compound  space group  case  method  mean atomic volume [Å3/atom]  expt.
NaBaSb (sodium barium antimonide)  No. 189  -  BEEF-vdW  36.3  -
KBaPb6  P-6m2  no spin  r²SCAN+rVV10  33.3  -
Sc2Ti2C  P-3m1  -  r²SCAN  17.5  -
Ba<sub>3</sub>Tm<sub>4</sub>O<sub>9</sub> (barium thulium oxide)  No. 155  -  GGA-PBE  16.7  Ba3Tm4O9 (R3): volume 16.51 Å³/atom (diffraction)
scandium chloride  No. 148  nonmagnetic calculation  r²SCAN+rVV10  25.6  ScCl3 (R-3): volume 26.11 Å³/atom (293 K, diffraction)
La<sub>2</sub>I<sub>3</sub> (lanthanum iodide)  No. 166  -  GGA-PBE  40.9  -
Pa<sub>4</sub>C<sub>3</sub> (protactinium carbide)  No. 166  -  r²SCAN  17.6  -
Cs-Rb-Sn compound CsRbSn<sub>2</sub>  No. 15  -  r²SCAN  46.9  -